Compound	Symmetry	Case	Functional	Remark	Maximum zone-center phonon frequency (no LO-TO splitting) [cm-1]	experiment
Au₂Cu₂Sn	I4mm, tetragonal	-	DFT-r2SCAN	without LO-TO splitting	156	-
chalcopyrite AgGaSe₂	I4̄2d, tetragonal	+2.4% strain along [110], no Poisson relaxation	DFT-PBEsol	without LO-TO splitting	230	unstrained AgGaSe2 (I-42d): highest zone-centre phonon = 254.8 cm⁻¹ (Raman scattering)
CaSc₂Au₃	P4/mmm, tetragonal	-	DFT-PBEsol	doubtful; without LO-TO splitting	233	-
Cu₂InGaSe₄	I4̄, tetragonal	-	DFT-PBEsol	without LO-TO splitting	231	-
CsK₃Te₂	P4̄m2, tetragonal	-	DFT-r2SCAN	without LO-TO splitting	123	-
NiAs-type IrSn	-	+1% (112̄0) biaxial strain	DFT-r2SCAN	without LO-TO splitting	170	-
Ti2CuAg3	P-6m2	-1.5% biaxial strain in the (11-20) plane	DFT-PBEsol	without LO-TO splitting	249	-
Mo2IrSi3	P4/mmm	-	MACE-MPA-0 (machine-learned potential)	without LO-TO splitting	300	-
Ba₂GaNbO₆	Fm3̄m, cubic	-	PET-MAD-S 1.6 (machine-learned potential)	without LO-TO splitting	763	-
MgCN₂	P6₃/mmc, hexagonal	external pressure of 4.5 GPa	DFT-PBEsol	without LO-TO splitting	2313	-
baddeleyite-type TiO2	P21/c	-	PET-MAD-S 1.6 (machine-learned potential)	without LO-TO splitting	782	TiO2 (rutile, P42/mnm): highest zone-centre phonon = 826 cm⁻¹ (B2g, highest Raman-active mode)
W₂Se₃Te	P3m1, trigonal	under biaxial strain of +3% in the (0001) plane, other dimensions fixed	optB88-vdW	without LO-TO splitting	276	-
Pt₂AgB	R3m, rhombohedral	-	DFT-PBEsol	without LO-TO splitting	483	-
MgZrTeO₆	P312, trigonal	+3% (112̄0) biaxial strain	DFT-r2SCAN	without LO-TO splitting	668	-
MgCdZnO3	P-3m1	-3% uniaxial strain along [0001]	DFT-PBEsol	without LO-TO splitting	589	-
Mg₂TiGeO₆	C2/m, monoclinic	keeping the Mg₂SiGeO₆ lattice	DFT-PBEsol	without LO-TO splitting	804	-
Zn₂Ge₂P₃As	C2, monoclinic	-	DFT-r2SCAN	without LO-TO splitting	383	-
Ga3Al4P6As	R3m	-	DFT-r2SCAN	without LO-TO splitting	479	-
L12-ordered Au₃Cu	-	under biaxial strain of +2% in the (110) plane, other dimensions fixed	DFT-PBEsol	without LO-TO splitting	153	-
Mo₂S₂SeTe	P3m1, trigonal	-	rVV10	without LO-TO splitting	361	-
Cu₂GeS₃	Cmc2₁, orthorhombic	-	DFT-PBEsol	without LO-TO splitting	396	-
Na4BaP2	R-3m	-	PET-MAD-S 1.6 (machine-learned potential)	without LO-TO splitting	254	-
YAu₄Ag₂	I4/mmm, tetragonal	-	DFT-PBEsol	without LO-TO splitting	233	-
chalcopyrite ZnGeAs₂	I4̄2d, tetragonal	-	DFT-PBEsol	without LO-TO splitting	268	highest zone-centre phonon = 276 cm⁻¹ (room-temperature micro-Raman)
BSi₂As	I4̄2d, tetragonal	-	SOGGA	without LO-TO splitting	754	-
Ca₂Ag₃	Immm, orthorhombic	-	DFT-PBEsol	without LO-TO splitting	198	-
MgSrNF	R3m	-	PET-MAD-S 1.6 (machine-learned potential)	without LO-TO splitting	453	-
Sc₂GaP	R3̄m, rhombohedral	-	DFT-HSE06	without LO-TO splitting	344	-
Li2CuAs	F-43m	-	PET-OMat-S (machine-learned potential)	without LO-TO splitting	390	-
CsZnTlH4	I4mm	-	PET-MAD-S 1.6 (machine-learned potential)	without LO-TO splitting	1496	-
ZrNi₂Si₂	I4/mmm, tetragonal	under biaxial strain of -2.25% in the (110) plane, other dimensions fixed	PET-OMat-S (machine-learned potential)	without LO-TO splitting	542	-
Na2CdSiSe2Te2	C2	-	DFT-r2SCAN	without LO-TO splitting	435	-